According to HSE12, a neutral vanadium-on-Si antisite defect (next to 2 Hf, 2 Si, 2 Ti and 2 V) in Hf1 Si8 Ti2 V1 in P1, No. 1 (36-atom cell) has a DOS near E_F (about ±0.4 eV) of 0.226 states/eV per atom.
At the r2SCAN meta-GGA level, Co4 Ga1 Mn1 V2 in I4mm, No. 107 shows a DOS near E_F (about ±0.4 eV) of 0.467 states/eV per atom, a spin polarization near E_F of 81.28 %, a maximum spin magnetic moment on a single atom of 3.357 Bohr magnetons and an energy relative to the composition-weighted average of Mn₃Co₄Ga and V₃Co₄Ga in their I4/mmm forms of -38.15 meV per atom.
According to DFT (PBEsol), a neutral Au-on-Ni antisite (next to 2 Au and 10 Ni) in Ni8Au in I4/mmm (27-atom cell) has a DOS near E_F (about ±0.4 eV) of 1.493 states/eV per atom, a spin polarization near E_F of -61.19 %, a total magnetization of the cell of 12.82 Bohr magnetons and a maximum spin magnetic moment on a single atom of 0.618 Bohr magnetons.
According to r2SCAN meta-GGA, a Sc_Nb center (site 4 of 5) in C1 Nb1 Ta1 in P3m1, No. 156 (20% Sc) has a DOS near E_F (about ±0.4 eV) of 0.426 states/eV per atom.
According to r2SCAN meta-GGA, Ni2Ge in P-62m has a DOS near E_F (about ±0.4 eV) of 0.428 states/eV per atom.
According to optB88-vdW, Ga1 Mg1 Pd1 in P6̄m2, No. 187 (remark: doubtful) has a DOS near E_F (about ±0.4 eV) of 0.327 states/eV per atom.
At the r2SCAN meta-GGA level, Ag2 Cu5 Ni1 in R3m, No. 160 shows a DOS near E_F (about ±0.4 eV) of 0.438 states/eV per atom, a spin polarization near E_F of -26.29 % and a maximum spin magnetic moment on a single atom of 0.436 Bohr magnetons.
At the r2SCAN+rVV10 level, Ru substituting for Co (site 4 of 7) in Co7Ni2Cu in P3m1 (4.76% Ru) shows a DOS near E_F (about ±0.4 eV) of 0.764 states/eV per atom, a spin polarization near E_F of -56.62 %, a total magnetization of the cell of 41.12 Bohr magnetons and a maximum spin magnetic moment on a single atom of 1.929 Bohr magnetons.
At the DFT (PBEsol) level, a V_Pt[0] center (site 1 of 2) in Fe4 Ni9 Pt3 in Cmmm, No. 65 (32-atom cell) shows a DOS near E_F (about ±0.4 eV) of 0.891 states/eV per atom, a spin polarization near E_F of -53.94 %, a total magnetization of the cell of 37.55 Bohr magnetons and a maximum spin magnetic moment on a single atom of 3.039 Bohr magnetons.
At the r2SCAN meta-GGA level, a neutral Ag interstitial in CaAu4Ag2 in I4/mmm (28-atom cell) shows a DOS near E_F (about ±0.4 eV) of 0.284 states/eV per atom.
At the MS0 level, an Al_Pt[0] center (site 2 of 3) in Al3 Cu1 Pt4 Sr2 in P4̄m2, No. 115 (30-atom cell) shows a DOS near E_F (about ±0.4 eV) of 0.410 states/eV per atom.
At the SCAN+rVV10 level, ordered Hf₀.₂₅Zr₀.₇₅As₀.₀₆₂₅P₀.₉₃₇₅ in I4/mmm, No. 139 shows a DOS near E_F (about ±0.4 eV) of 0.432 states/eV per atom.
At the DFT (PBEsol) level, a Pb_Sb center in C1 P1 Sb2 Ti4 in P3̄m1, No. 164 (1 in 8) shows a DOS near E_F (about ±0.4 eV) of 0.613 states/eV per atom.
At the r2SCAN+rVV10 level, manganese(II) nitride in P4/mmm, No. 123 shows a DOS near E_F (about ±0.4 eV) of 0.328 states/eV per atom and a maximum spin magnetic moment on a single atom of 3.475 Bohr magnetons. As measured, Mn3N2 (I4/mmm) has an ordered moment of 3.4 μB (for Mn, 11 K, neutron powder diffraction).
At the HSE06 hybrid DFT level, a Te_Cl center in Cl1 Cs2 I5 Nb1 in I4mm, No. 107 (1 in 4) shows a DOS near E_F (about ±0.4 eV) of 0.287 states/eV per atom.
At the optPBE-vdW level, Cr1 N3 Ti2 in P3̄m1, No. 164 shows a DOS near E_F (about ±0.4 eV) of 0.413 states/eV per atom, a spin polarization near E_F of -7.85 % and a maximum spin magnetic moment on a single atom of 2.299 Bohr magnetons.
According to HSE06 hybrid DFT, Al1 Au2 Sr2 in Fdd2, No. 43 has a DOS near E_F (about ±0.4 eV) of 0.493 states/eV per atom.
According to PBEsol+D3(BJ), Cu2 Si1 Te3 in Cm, No. 8 has a DOS near E_F (about ±0.4 eV) of 0.187 states/eV per atom.
At the r2SCAN meta-GGA level, Cu1 Hf1 Zn4 in Cmmm, No. 65 shows a DOS near E_F (about ±0.4 eV) of 0.351 states/eV per atom.
According to vdW-DF-C09, a Hᵢ[0] center in As3 Ca4 La2 O2 in I4/mmm, No. 139 (44-atom cell) (remark: doubtful) has a DOS near E_F (about ±0.4 eV) of 0.206 states/eV per atom.
At the MS-B86bl level, Au1 Sb1 Sn3 in P2₁/c, No. 14 shows a DOS near E_F (about ±0.4 eV) of 0.429 states/eV per atom.
At the DFT-LDA level, Au1 Pd2 Zn1 in P4/mmm, No. 123 shows a DOS near E_F (about ±0.4 eV) of 0.295 states/eV per atom.
According to GAM, an Ag_Bi center in Au4 Bi1 In1 Sb2 in I4/mmm, No. 139 (1 in 4) has a DOS near E_F (about ±0.4 eV) of 0.482 states/eV per atom.
At the DFT (PBEsol) level, Co1 Cu1 Ni2 in I4̄m2, No. 119 shows a DOS near E_F (about ±0.4 eV) of 1.195 states/eV per atom, a spin polarization near E_F of -65.03 % and a maximum spin magnetic moment on a single atom of 1.702 Bohr magnetons.
At the HSE06 hybrid DFT level, a Mg_Ti center in Mo2 Ru1 Ti2 in I4/mmm, No. 139 (1 in 10) shows a DOS near E_F (about ±0.4 eV) of 0.497 states/eV per atom.
At the vdW-DF2 level, Mn substituting for Cr in Ba3Cr2O8 in R-3m (1 in 4) shows a DOS near E_F (about ±0.4 eV) of 0.338 states/eV per atom, a spin polarization near E_F of 84.71 %, a total magnetization of the cell of 5 Bohr magnetons and a maximum spin magnetic moment on a single atom of 1.525 Bohr magnetons.
According to r2SCAN+SOC, a V_Y[0] center in Ag3 Au2 Y3 in P31m, No. 157 (24-atom cell) has a DOS near E_F (about ±0.4 eV) of 0.585 states/eV per atom.
According to mBEEF, dizirconium carbide in P3̄m1, No. 164 has a DOS near E_F (about ±0.4 eV) of 0.743 states/eV per atom.
According to DFT (PBEsol), a neutral Zn vacancy in ZrRhZnIn in F-43m (32-atom cell) has a DOS near E_F (about ±0.4 eV) of 0.515 states/eV per atom.
According to HSE06 hybrid DFT, Pd1 Rh1 Sc2 in Immm, No. 71 has a DOS near E_F (about ±0.4 eV) of 0.461 states/eV per atom.
At the MS-PBEl level, a Cu_Fe center in Co2 Fe1 W1 in P4/mmm, No. 123 (1 in 8) shows a DOS near E_F (about ±0.4 eV) of 0.670 states/eV per atom.
At the r2SCAN meta-GGA level, a neutral Ru-on-Al antisite in RuPt2NiAl4 in I4/mmm (32-atom cell) shows a DOS near E_F (about ±0.4 eV) of 0.353 states/eV per atom.